Crystal	Symmetry	Theory	Remark	Result	measured
Ho3CuSnS7	P63	HSE06	4f levels left out	calculated E_g (direct) 2.56 eV	-
SrGa2Te4	Cccm, #66	HSE06	-	calculated E_g (direct) 1.30 eV; calculated band gap including spin-orbit coupling 0.97 eV; crystal density 5.20 g/cm^3; formation energy ΔE_cp relative to the most competing phases -27 meV/atom	SrGa2Te4 (I4/mcm): band gap = 0.93 eV (powder, 295 K, diffuse reflectance)
BaTiN2	P21/c, #14	HSE06	-	calculated E_g (direct) 2.64 eV; calculated band gap including spin-orbit coupling 2.64 eV	-
T2-MgAl2C2	-	HSEsol	-	calculated E_g (direct) 3.82 eV; crystal density 3.03 g/cm^3; formation energy ΔE_cp relative to the most competing phases -21 meV/atom	-
Sr4CoNbO8	Cmmm, #65	HSE06	-	calculated E_g (direct) 3.69 eV	-
Mg2ZnS3	Cmc21	HSE06	-	calculated E_g (direct) 4.24 eV	-
ScAsO3	R3m, #160	HSE06	-	calculated E_g (direct) 5.79 eV; calculated band gap including spin-orbit coupling 5.65 eV	-
Sr2IrO5	Pnma	r²SCAN	-	calculated E_g (direct) 0.82 eV	-
Ba2Mn2As2O	C2/m	r²SCAN	-	calculated E_g (direct) 1.16 eV	-
magnesium indium telluride	I-4, #82	HSE06+D3	-	calculated E_g (direct) 2.06 eV; calculated band gap including spin-orbit coupling 1.75 eV; crystal density 5.45 g/cm^3; formation energy ΔE_cp relative to the most competing phases 3 meV/atom	MgIn2Te4 (β-Cu2HgI4 type, I-42m): density = 5.39 g/cm³
BaAl2Te4	Cccm, #66	HSE06+D3	-	calculated E_g (direct) 2.36 eV; crystal density 5.04 g/cm^3	-
defect chalcopyrite HgGa2Te4	I-4	HSE06	-	calculated E_g (direct) 1.47 eV; calculated band gap including spin-orbit coupling 1.16 eV	-
Y2Si3O3N4 melilite	-	r²SCAN	-	calculated E_g (direct) 3.94 eV	-
Li3LaAs2	P-3m1, #164	HSE06	-	calculated E_g (direct) 1.36 eV	-
Ba2CaMoO6	Fm-3m, #225	HSE06	-	calculated E_g (direct) 3.59 eV; calculated band gap including spin-orbit coupling 3.53 eV; crystal density 5.73 g/cm^3; formation energy ΔE_cp relative to the most competing phases -37 meV/atom	-
CaTiO3	P63/mmc	HSE06	-	calculated E_g (direct) 3.49 eV	CaTiO3 (orthorhombic perovskite, Pnma): smallest direct gap = 3.5 eV (Gamma-Gamma, approximate)